Computed values

When MgNaSb (space group Cmc2<sub>1</sub>) is calculated with PBEsol, the maximum zone-centre phonon frequency ω<sub>max</sub> of the modelled cell is 275.1 cm-1. We ran LDA on NbTe<sub>4</sub>W (space group Pmn2<sub>1</sub>) (remark: doubtful: it includes the strain energy of another functional's geometry) and found that its heat of formation is -0.3 eV per atom. We ran PBEsol on the (11-20) surface of PtSeTe (space group P3m1) (9.8 Å film) and found that its work function is 4.8 eV. We ran r²SCAN on a neutral vacant niobium site in C<sub>2</sub>NbTa (space group R-3m) (vs. pure elements, 28 atoms/cell) and found that its defect formation energy is 3.9 eV. We ran optB88-vdW on a neutral vacant sulfur site (site 2 of 4) in MoS<sub>8</sub>W<sub>3</sub> (space group P-6m2) (vs. pure elements, 48 atoms/cell) (remark: doubtful: it includes the strain energy of another functional's geometry) and found that its defect formation energy is 3.3 eV. We ran PBE on the (010) B<sub>2</sub>FeNi surface (space group Amm2) (8.8 Å slab) and found that its work function is 4.6 eV. We ran PBEsol on the (100) surface of VRh2Sn (space group I4/mmm) (4.0 Å film) and found that its work function is 4.6 eV. We ran LDA on Pd5Pt3 (space group I4/mmm) (remark: doubtful: it includes the strain energy of another functional's geometry) and found that its mixing energy relative to Pt and Pd in the Fm-3m structure is -30.55 meV per atom. In the lab, Mg2SiO4 (Fd-3m) shows a shear modulus of 119 GPa (γ, ringwoodite, spinel, single crystal, 298 K), a C11 of 327 GPa (single crystal, Brillouin scattering), a C12 of 112 GPa (ringwoodite, single crystal, 298 K, adiabatic) and a C44 of 126 GPa (γ, ringwoodite, spinel, 298 K). In the lab, Mg2SiO4 (Pnma) shows a Young's modulus of 198 GPa (296 K, from the bulk modulus and Poisson's ratio measured by Chung). We ran rigid-ion Morse (force field) on spinel magnesium orthosilicate and found that its Hill-averaged shear modulus G<sub>H</sub> is 98.75 GPa, its E<sub>VRH</sub> is 250.9 GPa, its single-crystal elastic constant C11 is 298.3 GPa, its single-crystal elastic constant C12 is 124.1 GPa and its single-crystal elastic constant C44 is 107.4 GPa. We ran WC on gold on the palladium site in kotulskite (palladium monotelluride) (space group P6<sub>3</sub>/mmc) (1-in-16 replacement) (remark: doubtful: it includes the strain energy of another functional's geometry) and found that its ΔE<sub>sub</sub> is 1.0 eV. We ran r²SCAN on Li2Pt3SN8 (space group R-3m) and found that its D(E) averaged from about 0.4 eV below to about 0.4 eV above E<sub>F</sub> is 0.544 states/eV per atom. When the (100) surface of orthorhombic ZnSiN2 (space group Pna21) (13.1 Å film) is calculated with PBEsol, the ⟨d<sub>NN</sub>⟩ is 1.774 Å, the geometric slab thickness excluding atomic radii is 11.61 Å and the minimum nearest-neighbour distance is 1.644 Å. We ran PBEsol on BaPb<sub>3</sub> (space group Pm-3m) and found that its volume per atom is 32 Å3/atom. We ran LDA on the (001) CN<sub>2</sub>Nb<sub>3</sub> surface (space group Immm) (9.5 Å slab) and found that its work function is 3.8 eV. When the (100) B<sub>2</sub>FeMn surface (space group Pmn2<sub>1</sub>) (5.9 Å slab) is calculated with PBEsol, the D(E) averaged from about 0.2 eV below to about 0.2 eV above E<sub>F</sub> is 0.521 states/eV per atom, the spin polarization ratio near the Fermi energy is -51.85 % and the maximum local spin moment is 2.455 μB. We ran HSE06 on the (11-20) surface of InGaMgO4 (space group R3m) (8.4 Å film) and found that its calculated lowest direct band-gap energy E<sub>dir</sub> is 3.350 eV.